| Formula | Symmetry | Theory | Cell volume per atom [Å³/atom] | experiment |
|---|---|---|---|---|
| half-Heusler HfNiSn | No. 216 | PBE | 19.1 | volume 18.77 Å³/atom (diffraction) |
| AlGa₃As₄ | No. 8 | PET-MAD-S 1.6 (machine-learned potential) | 22.9 | - |
| Ca₂TiSnO₆ | No. 146 | PBEsol | 12.7 | - |
| Al₃P₂As | No. 156 | PET-MAD-S 1.6 (machine-learned potential) | 21.3 | - |
| PbZnS₂ | No. 160 | PBEsol | 23.3 | - |
| WMoTe₄ | No. 59 | LDA | 24.4 | - |
| Hf₃ZrTe₅Se₃ | No. 8 | r2SCAN+D3(BJ) | 29.1 | - |
| SnGeHfSiO8 | Imm2 | PBEsol | 10.5 | - |